Ta4Ti3C7 (space group Cm), (001) in-plane biaxial strain of -2% / SevenNet-0 (machine-learned potential) / ΔE vs. the undeformed cell 12.41 meV atom⁻¹ / mean biaxial stress (tension positive) -9.479 GPa
CoIr2NiSi4 (space group Pm), (001) in-plane biaxial strain of -1% / SevenNet-0 (machine-learned potential) / ΔE vs. the undeformed cell 1.878 meV atom⁻¹ / mean biaxial stress (tension positive) -2.308 GPa
wurtzite zinc sulphide (space group P63mc) / SevenNet-0 (machine-learned potential) / compression modulus 70 GPa [measured: bulk modulus 76 GPa (single crystal)]
ordered CuGa0.5Al0.5Se2 (space group I-4), +3% strain applied along the [100] axis / DFT-PBEsol / mean atomic volume 21.6 Å³/atom